First-principles data

When a (001)-oriented surface of Nb-Ir compound Nb8Ir (space group Fmmm) (13.7 Å film) is calculated with DFT-PBEsol, the calculated bandgap is 0.00 eV.

When the (11-20) surface of Sc2ZrO (space group P63/mmc) (4.7 Å film) is calculated with DFT-r2SCAN, the calculated bandgap is 0.00 eV.

We ran r2SCAN+SOC on a (10-10)-oriented surface of Y-Au-Zn compound Y3AuZn2 (space group P-3m1) (13.0 Å film) and found that its calculated bandgap is 0.00 eV.

We ran MS0 on the (10-10) surface of Mg2SeTe (space group R-3m) (10.4 Å film) and found that its calculated bandgap is 0.77 eV.

When a (110)-oriented surface of Mg-Y-Ag compound Mg2Y3Ag (space group P4/mmm) (10.4 Å film) is calculated with DFT-HSE06, the calculated bandgap is 0.00 eV.

We ran r2SCAN+rVV10 on a (110)-oriented surface of Ti-W-Co compound Ti4WCo3 (space group P4/mmm) (10.7 Å film) and found that its calculated bandgap is 0.00 eV.

We ran DFT-r2SCAN on a (10-10)-oriented Cd6Se5Te surface (space group P31m) (13.1 Å film) and found that its calculated bandgap is 1.69 eV.

When a two-dimensional (2D) nanosheet of ordered PbS0.5Se0.5 is calculated with HSE06@PBE, the calculated bandgap is 2.01 eV.

When a (110)-oriented surface of Hf-Zr-Mo-Ir compound HfZrMoIr (space group F-43m) (11.5 Å film) is calculated with HSEsol+SOC, the calculated bandgap is 0.00 eV.

We ran DFT-HSE06 on the Ti-Rh-Zn compound TiRh5Zn2 (space group I4/mmm) and found that its calculated bandgap is 0.00 eV.

When a (010)-oriented β-sodium metagallate surface (10.8 Å film) is calculated with HSE03, the calculated bandgap is 3.76 eV.

We ran DFT (LDA) on a film, in (10-10) orientation, of Ti6Bi2P (titanium bismuth phosphide) (about 12 Å thick (on the ordered crystal's own axes)) and found that its calculated bandgap is 0.00 eV.

When a (110)-oriented surface of Mo-Ir-Co compound Mo2IrCo (space group P4/mmm) (7.6 Å film) is calculated with DFT-HSE06, the calculated bandgap is 0.00 eV.

When a two-dimensional (2D) nanosheet of ZrSn2S5Se (space group Cm) (1 layer) is calculated with rVV10, the calculated bandgap is 0.45 eV.

When a (11-20)-oriented surface of Ba-Pt-Al compound BaPtAl2 (space group R3m) (4.4 Å film) is calculated with DFT-r2SCAN, the calculated bandgap is 0.00 eV.

When the Mg-Pt-Pd-Zn compound Mg4Pt2PdZn (space group C2/m) is calculated with AM05, the calculated bandgap is 0.00 eV.

We ran rVV10 on a two-dimensional (2D) nanosheet of ScBiTe3 (scandium bismuth telluride) (space group R3m) (1 layer) and found that its calculated bandgap is 1.25 eV.

When a (11-20)-oriented surface of Sc-In-Al compound ScInAl (space group P-6m2) (13.9 Å film) is calculated with N12-SX, the calculated bandgap is 0.00 eV.

We ran HISS on a (100)-oriented surface of Mg-Pt-In compound MgPt2In (space group I4/mmm) (10.4 Å film) and found that its calculated bandgap is 0.00 eV.

When the Zr-Pt-Al-Ga compound Zr3Pt3AlGa2 (space group Amm2) is calculated with DFT-HSE06, the calculated bandgap is 0.00 eV.

We ran DFT-HSE06 on the (010) surface of TiNb2Mo3 (space group Cmm2) (11.3 Å film) and found that its calculated bandgap is 0.00 eV.

When a (11-20)-oriented AlNbCN surface (space group P3m1) (4.8 Å film) is calculated with r2SCAN+SOC, the calculated bandgap is 0.00 eV.

We ran DFT-HSE06 on the Ta-Mo-Co-Al compound TaMoCo5Al (space group Amm2) and found that its calculated bandgap is 0.00 eV.

When a two-dimensional (2D) nanosheet of rhombohedral chromic iodide (1 layer) is calculated with HISS, the calculated bandgap is 2.15 eV. As measured, CrI3 (R-3) has an optical gap of 1.51 eV (film, 2 layers, 10 K, transmission absorption spectroscopy).

We ran DFT-HSE06 on CdBe2Se2S (space group Cc) and found that its calculated bandgap is 3.53 eV.

When a (010)-oriented surface of Ba3TcO6 (barium technetium oxide) (space group C2/m) (12.0 Å film) is calculated with BEEF-vdW, the calculated bandgap is 0.00 eV.

When HfSnPtSe6 (space group R3) is calculated with r2SCAN+rVV10, the calculated bandgap is 0.93 eV.

We ran DFT-HSE06 on a (100)-oriented sodium aluminum iodide surface (space group I-4) (14.3 Å film) and found that its calculated bandgap is 4.84 eV.

We ran DFT-HSE06 on the (11-20) surface of ZrTa2NbN4 (space group P-6m2) (4.5 Å film) and found that its calculated bandgap is 0.00 eV.

When the (001) surface of La9Ga4 (space group I4/m) (7.6 Å film) is calculated with DFT-HSE06, the calculated bandgap is 0.00 eV.

When the (010) surface of RaN2 (space group C2/c) (4.5 Å film) is calculated with DFT-HSE06, the calculated bandgap is 0.00 eV.

We ran HISS on a (001)-oriented surface of TiMnO4 (titanium manganese oxide) (space group P2/c) (7.3 Å film) (remark: not the ground state) and found that its calculated bandgap is 2.75 eV.